At the GGA-PBE level, a neutral tungsten antisite on the tellurium site (next to 3 Mo) in trigonal ordered W$_{0.5}$Mo$_{0.5}$Se$_{1.5}$Te$_{0.5}$ [P3m1] (pure-element reservoirs, 36-atom supercell) (remark: doubtful: it includes the strain energy of another functional's geometry) shows a formation energy E$_{f}$ of 4.19 eV.
At the DFT-LDA level, a nanosheet of α-SnSe (2-layer stack) shows a VBM depth below vacuum of 4.60 eV. When SnSe (orthorhombic (GeS-type, Pnma)) is measured, the ionisation energy is 4.92 eV ((100) face, XPS secondary cut-off).
According to rev-vdW-DF2, monoclinic W$_{3}$TeS$_{5}$ [Cm] has a volume of 19.4 Å3/atom.
According to GGA-PBEsol, chromium-site vanadium in orthorhombic Li$_{2}$CrO$_{4}$ [Cmcm] (12.5% V-doped) has a computed widest gap in the density of states around E$_{F}$ of 2.370 eV and a computed highest occupied to lowest unoccupied eigenvalue gap of 0.000 eV.